Computed values

| Compound | Space group | Functional | Remark | Result | experimental value |
|---|---|---|---|---|---|
| scheelite VDyO<sub>4</sub> | - | HSE06 | 4f levels left out | calculated least direct gap 4.36 eV | VDyO4 (I41/amd): band gap = 3.65 eV (powder, diffuse reflectance) |
| kotoite (Mg<sub>3</sub>B<sub>2</sub>O<sub>6</sub>) | - | HSE06 | - | calculated least direct gap 7.62 eV | - |
| CeTe2O6 | P21/c | r2SCAN | - | calculated least direct gap 1.70 eV | - |
| trigonal Bi<sub>3</sub>SCl<sub>7</sub> | No. 156 | HSE06 | - | calculated least direct gap 3.62 eV | - |
| ZrO2 | Pca21 | HSE06 | - | calculated least direct gap 5.64 eV | ZrO2 (monoclinic, P21/c): smallest direct gap = 5.3 eV (electron energy loss spectroscopy) |
| YIn2SbO7 | Cmcm | HSE06 | - | calculated least direct gap 3.42 eV; calculated band gap with spin-orbit coupling 3.32 eV | - |
| rhombohedral CuSbF<sub>6</sub> | No. 148 | HSE06 | - | calculated least direct gap 0.74 eV; calculated band gap with spin-orbit coupling 0.72 eV | - |
| orthorhombic V<sub>2</sub>Mg<sub>3</sub>O<sub>8</sub> | No. 64 | HSEsol | - | calculated least direct gap 5.15 eV; density 3.60 g/cm³; energy above competing phases -25 meV/atom | optical gap = 3.85 eV (fundamental absorption boundary, optical absorption), density = 3.473 g/cm³ (orthorhombic, calculated from X-ray cell) |
| orthorhombic GaBrCl<sub>2</sub> | No. 70 | HSE06 | - | calculated least direct gap 4.26 eV; calculated band gap with spin-orbit coupling 4.08 eV | - |
| monoclinic SnSr<sub>4</sub>NaSe<sub>2</sub>S<sub>2</sub> | No. 13 | HSE06 | - | calculated least direct gap 1.90 eV; calculated band gap with spin-orbit coupling 1.88 eV | - |
| tetragonal Al<sub>2</sub>P<sub>2</sub>SeS<sub>7</sub> | No. 81 | HSE06+D3 | - | calculated least direct gap 2.93 eV; density 2.69 g/cm³ | - |
| rhombohedral Na<sub>2</sub>Th<sub>8</sub>C<sub>5</sub>N<sub>18</sub> | No. 166 | HSE06 | - | calculated least direct gap 3.15 eV; calculated band gap with spin-orbit coupling 2.78 eV | - |
| T′-CuNd2O4 | I4/mmm | HSE06 | 4f levels left out | calculated least direct gap 2.81 eV | - |
| rhombohedral MgCN<sub>2</sub> | No. 166 | HSE06 | - | calculated least direct gap 5.87 eV; density 2.45 g/cm³; energy above competing phases -267 meV/atom | - |
| cubic CdLa<sub>2</sub>Te<sub>4</sub> | No. 227 | HSE06 | - | calculated least direct gap 0.72 eV; calculated band gap with spin-orbit coupling 0.43 eV | - |
| tetragonal Zn<sub>2</sub>PCl | No. 122 | HSE06 | - | calculated least direct gap 2.99 eV; density 3.63 g/cm³; energy above competing phases 24 meV/atom | - |